Q: What does PBEsol give for Mg$_{3}$AsH$_{3}$ (Pm$\bar{3}$m)?
A: The density is 2.131 g/cm³, the mean distance to the nearest neighbour is 2.450 Å, the lattice constant a is 4.899 Å and the mean distance from the As site to its 6 nearest neighbours is 2.450 Å.

Task: estimate the PBE+D3 result for NaAgClBr (R3m) (ε$_{biax}$ = +3% in the (0001) plane) (remark: without LO-TO splitting).
Answer: highest zone-center phonon frequency 161 cm⁻¹

Task: estimate the PBE+D3(BJ) result for AgInCl4 (C2/m).
Answer: lattice constant a 11.83 Å, lattice constant b 3.819 Å, lattice constant c 6.814 Å, density 4.023 g/cm³, mean distance to the nearest neighbour 2.563 Å and β of the conventional cell 102.2 °

Q: What does PW91 give for a 2D sheet of GeBi$_{2}$Te$_{4}$ (uniaxial ΔL/L$_{0}$ = +1.6% along the in-plane direction orthogonal to a shortest lattice vector)?
A: The mean electron effective mass is 0.12 electron masses.

Task: estimate the GFN1-xTB (tight binding) result for ordered Sn$_{0.375}$Ge$_{0.625}$ (P3m1) (at 2 gigapascals) (remark: without LO-TO splitting).
Answer: highest zone-center phonon frequency 250 cm⁻¹

Task: estimate the PBE0 result for In$_{2}$AlSbAs$_{2}$ (I$\bar{4}$m2) (ε$_{biax}$ = -1% in the (001) plane).
Answer: computed band gap 1.02 eV

Q: What does PBE give for hexagonal diamond Sn (P63/mmc)?
A: The volume is 37.3 Å³ per atom.
In the lab, Sn (I41/amd) shows a volume of 27.06 Å³/atom (298 K, diffraction).

Task: estimate the PBE result for Ge$_{2}$BiSb$_{3}$Te$_{8}$ (Cm).
Answer: lattice constant a 26.89 Å, lattice constant b 4.315 Å, lattice constant c 7.511 Å, density 6.661 g/cm³, mean distance to the nearest neighbour 2.983 Å and β of the conventional cell 95.35 °